Computed values

At the PW91 level, NaSn₂As₂ (R3̄m) shows a calculated energy gap of 0.00 eV. When it is measured, the band gap is 0 eV (metallic, no gap).
According to DFT-LDA, AgIn (C2/m) ((001) in-plane biaxial strain of +3%) has a calculated energy gap of 0.00 eV.
According to GW (G0W0 from PBE), GeSnO₃ (Amm2) has a calculated energy gap of 2.62 eV.
At the GGA-PBE level, Na2LiAlH6 (Fm-3m) (+2% uniaxial strain along [110]) shows a calculated energy gap of 2.61 eV.
According to HSE06@PBE, monoclinic In₂Ge₂O₇ has a calculated energy gap of 3.44 eV. Experimentally, it has a band gap of 4.43 eV.
At the HSE06@PBE level, CuPt-ordered GaP₀.₅As₀.₅ (R3m) shows a calculated energy gap of 1.80 eV. Measurements on GaP0.5As0.5 (alloy, F-43m) find a band gap of 2.0 eV (300 K).
According to GGA-PBEsol, CuGaO₂ (P3m1) (keeping the CuAlO₂ lattice) has a calculated energy gap of 0.00 eV. Measurements on unstrained CuGaO2 (phase not stated) find an optical gap of 3.6 eV (direct absorption edge, at F and L points).
At the optB88-vdW level, ordered WS₀.₅Se₁.₅ (C2/m) ((100) in-plane biaxial strain of +3%) shows a calculated energy gap of 0.61 eV.
At the B3LYP level, wurtzite CdTe (P63mc) (started as Cmc21) shows a calculated energy gap of 1.66 eV. Experimentally, CdTe (P63mc) has a band gap of 1.47 eV (film, UV-Vis absorption).
According to DFT-LDA, ordered Cd₀.₂₅Zn₀.₇₅S (P3m1) has a calculated energy gap of 1.42 eV. Experiment gives Cd0.25Zn0.75S (alloy, P63mc) a band gap of 3.2 eV (film, optical absorption).
According to GLLB-SC, SiO2 (P6422) (-1.6% biaxial strain in the (0001) plane) has a calculated energy gap of 9.70 eV. As measured, unstrained SiO2 (phase not stated) has a band gap of 9.0 eV (indirect).
At the SCAN level, ScInBi₂O₆ (R3) shows a calculated energy gap of 3.18 eV.
At the PBE+D3(BJ) level, Al2NP (P-6m2) shows a calculated energy gap of 0.33 eV.
At the optB88-vdW level, TaMoSe₄ (P6̄m2) (ε_[11̄00] = -1.2%, uniaxial) shows a calculated energy gap of 0.00 eV.
According to GGA-PBE, In₃AgSn (Cm) has a calculated energy gap of 0.00 eV.
At the GGA-PBE level, HfZrTiN3 (C2/m) (+1% biaxial strain in the (001) plane, other dimensions held) shows a calculated energy gap of 0.00 eV.